Formula  Symmetry  experiment  Functional  Mean atomic volume [Å³/atom]
CdHg₅Se₅S  #6  -  Stillinger-Weber (force field)  27.5
ScInAl₂O₆  #146  -  SevenNet-l3i5 (machine-learned potential)  10.3
GeAsSe  #52  volume 24.94 Å³/atom (diffraction)  PBE+D3(BJ)  25.0
CsRbPt₃S₄  #42  -  GGA-PBEsol  25.7
TiSnO₄  #14  -  MACE-MPA-0 (machine-learned potential)  10.7
Ca₂PbO₄ (calcium plumbate)  #55  volume 13.73 Å³/atom (diffraction)  PBE+D3  14.2
Hf₂MoWO₁₀  #8  -  CHGNet 0.3.0 (machine-learned potential)  14.2
In₂B₂AlSb₅  #20  -  r²SCAN  26.6